formula & symmetry & system & method & remark & result & observed \\
\hline
Mn5Os3 & Cmmm & - & r2SCAN & - & density 13.04 g/cm³; energy above competing phases 46 meV/atom; cohesive energy 5.14 eV/atom; states at Fermi level 0.56 per eV per atom & - \\
Ag$_2$BaO$_2$ (100) & No. 141 & - & r2SCAN & - & ionization potential 4.10 eV & - \\
Bi$_3$O$_6$Sc & No. 148 & - & r2SCAN & - & bulk modulus 74 GPa & - \\
enargite (AsCu$_3$S$_4$) & - & - & r2SCAN & - & energy of formation -0.28 eV per atom & formation enthalpy = -172.2 kJ/mol, or -0.2231 eV/atom (powder, 298 K, EMF) \\
K3AlSb2 & Ibam & - & HSE06 & - & calculated band gap 1.47 eV & - \\
CrO$_6$SbTi & No. 102 & - & r²SCAN+U & - & bulk modulus 224 GPa & - \\
Ca$_2$GdO$_6$Ta & No. 14 & - & HSE06 & - & calculated least direct gap 5.48 eV; calculated band gap with spin-orbit coupling 5.39 eV & - \\
double perovskite AlO$_6$SbSr$_2$ & - & - & r2SCAN & - & bulk modulus 177 GPa & - \\
Ag$_3$Al$_2$Ba & No. 63 & - & r2SCAN & - & density 6.36 g/cm³; energy above competing phases -15 meV/atom; cohesive energy 3.26 eV/atom; states at Fermi level 0.45 per eV per atom & - \\
Mg(NH3)2Cl2 & Imma & (112) surface & r²SCAN+rVV10 & - & surface energy 0.26 J/m² & - \\
SnGe7Te8 & Fm-3m & - & r²SCAN+rVV10 & with spin-orbit coupling & energy above competing phases 52 meV/atom & - \\
gamma-Ca2SiO4 & Pnma & - & the RPA on formation and cohesion (on r²SCAN's orbitals) & - & cohesive energy by the RPA 5.84 eV per atom; formation energy by the RPA -3.35 eV per atom & formation enthalpy = -539 kcal/mol (γ, single crystal, 298 K) \\
Ge$_2$In$_2$O$_7$ & No. 227 & - & HSE06 & - & calculated least direct gap 3.12 eV & Ge2In2O7 (C2/m): band gap = 4.43 eV \\
ordered Sr$_{0.75}$Ca$_{0.25}$S (201) & No. 65 & - & r²SCAN+rVV10 & - & surface energy 0.57 J/m² & - \\
N$_3$O$_9$Y (100) & No. 14 & - & r2SCAN & - & surface energy 0.04 J/m² & - \\
Nb$_8$Ni$_2$O$_{15}$ & No. 15 & - & r2SCAN & - & largest atomic moment 1.47 μB; magnetisation 0.00 T; lead of parallel spins over the best other order -20 meV per magnetic atom & - \\
BaO$_4$Sn$_3$ & No. 190 & - & HSE06 & - & calculated least direct gap 2.58 eV; density 5.92 g/cm³; energy above competing phases 34 meV/atom & - \\
Al$_3$Fe$_5$ & No. 127 & - & r2SCAN & - & density 5.83 g/cm³; energy above competing phases 154 meV/atom; cohesive energy 4.34 eV/atom; states at Fermi level 0.45 per eV per atom & - \\
Ge$_3$Mn$_5$ & No. 193 & - & r²SCAN+DMFT at 600 K with a fixed double counting, paramagnetic & - & paramagnet's gap by DMFT 0.0 eV; largest instantaneous local moment along one axis by DMFT 3.35 μB; paramagnet's largest lasting local moment along one axis by DMFT 3.07 μB & band gap = 0 eV (metallic, no gap) \\
Co$_2$Ni$_5$ & No. 15 & - & r2SCAN & - & volume 10.6 Å³ per atom & - \\
monoclinic Ga$_2$Se$_3$ & - & - & r²SCAN+rVV10 & - & volume 24.6 Å³ per atom & volume = 24.56 Å³/atom (diffraction) \\
CaNi$_2$O$_4$ (130) & No. 63 & - & r2SCAN & - & surface energy 0.73 J/m² & - \\
CoGe$_2$ & No. 140 & - & r2SCAN & - & density 8.25 g/cm³; energy above competing phases 130 meV/atom; cohesive energy 4.10 eV/atom; states at Fermi level 0.36 per eV per atom & CoGe2 (face-centered orthorhombic): density = 7.5 g/cm³ \\
Ni$_7$Pd$_3$ & No. 12 & - & r2SCAN & - & shear modulus 81 GPa; Young's modulus 214 GPa & - \\